Simulation summary

## delafossite AgInO2 (space group #166)
TASK results
computed width of the largest electronic gap close to EF: 1.416 eV
computed HOMO-LUMO energy gap ΔEHL: 1.416 eV
measured: band gap 2.1 eV (3-layer polytype, powder, diffuse reflectance)

## Ta2O5 (space group Cmmm), Na substituting for Ta, 1 in 8
r²SCAN+D3(BJ) results
computed width of the largest electronic gap close to EF: 1.464 eV
measured: undoped Ta2O5 (phase not stated): band gap 4.2 eV (300 K)

## RbPbSbCl6 (space group #149), neutral O_{i}, 27-atom supercell
DFT-r2SCAN results
computed width of the largest electronic gap close to EF: 2.955 eV
computed HOMO-LUMO energy gap ΔEHL: 2.955 eV

## KNiAu3C6N6 (space group P312), neutral C vacancy, 34-atom cell
DFT-HSE06 results
computed width of the largest electronic gap close to EF: 2.693 eV
computed HOMO-LUMO energy gap ΔEHL: 2.693 eV
net magnetic moment of the simulation cell (spin only): 6 μB
largest single-site spin moment (m_max): 1.733 μB